Simulation summary

Task: estimate the GGA-PBEsol result for CrRh2 in Cmcm.
Answer: formation energy -0.12 eV/atom

Task: estimate the SevenNet-0 (machine-learned potential) result for TaTiW2 in Fm-3m.
Answer: formation energy -0.21 eV/atom

Task: estimate the GGA-PBEsol result for tetragonal As1 B1 Si2 in I-42d (at a pressure of 4.5 GPa) (remark: without LO-TO splitting).
Answer: highest zone-center phonon frequency 780 cm-1

Task: estimate the HSE06 hybrid DFT result for tetragonal ordered In0.8Al0.2P in I-4m2.
Answer: calculated smallest direct gap 1.830 eV
Experimentally, In0.8Al0.2P (P63mc) has a band gap of 1.8 eV (nanostructure, 300 K, broad cathodoluminescence peak assigned to the shell).

Q: What does r2SCAN meta-GGA give for tetragonal ordered Cd0.75Zn0.25Te in I-42m?
A: The lowest optical phonon at the zone centre (negative if imaginary) is 38.95 cm⁻¹.

Q: What does DFT-LDA give for monoclinic Mg2 S2 Se1 Te3 Zn4 in C2?
A: The mean electron effective mass is 0.13 m_e.

Q: What does HISS+SOC give for Zn4SSe2Te in R3m?
A: The calculated smallest direct gap is 1.396 eV and the hole mass (harmonic mean over directions) is 0.287 m_e.

Q: What does GGA-PBEsol give for monoclinic O5 Os2 in C2/m?
A: The density of states within about 0.2 eV of the Fermi level is 0.355 states/eV per atom, the shear modulus (Hill average) is 53.96 GPa, the Young's modulus (Hill average) is 143.7 GPa, the Poisson's ratio (Hill average) is 0.332, the longitudinal speed of sound in a polycrystal is 5.026 km/s and the transverse speed of sound in a polycrystal is 2.521 km/s.